When BaScO3 (space group Pm-3m) is calculated with Meep, on r2SCAN, the 365 nm extinction ratio as a wire-grid polarizer is 0.0 dB and the wire grid polarizer transmission (365 nm) is 96 %.
We ran r2SCAN+rVV10 on Zn7CoTe8 (space group P-4m2) and found that its bulk elastic modulus is 52 GPa.
We ran r²SCAN on CoRu3Ga4 (space group Im-3m) and found that its average volume per atom is 13.2 Å³ per atom.
When Re2Mn3Be (space group Cmcm) (gap: HSE06) is calculated with r2SCAN, with independent particles, the thickness needed to block 193 nm light to OD 3 is 43 nm, the refractive index n of the film at 193 nm is 1.13 and the imaginary refractive index k of the film at 193 nm is 2.55.
When LaZn12Al (space group Fm-3c) is calculated with DFT-LDA, the magnetic moment per atom is 0.00 Bohr magnetons per atom.
We ran r2SCAN+D4 on AsTeSe4 (110) (space group C2/m) and found that its E_surf is 0.20 J/m².
When ZnO2 (space group Pa-3) is calculated with r2SCAN+rVV10, the bulk elastic modulus is 170 GPa. In experiments on ZnO2 (Pa-3), the bulk modulus is 174 GPa (nanostructure, compression to 36 GPa at room temperature).
When PdAu3Be4 (space group Im-3m) is calculated with r²SCAN, the heat of formation is -0.22 eV per atom.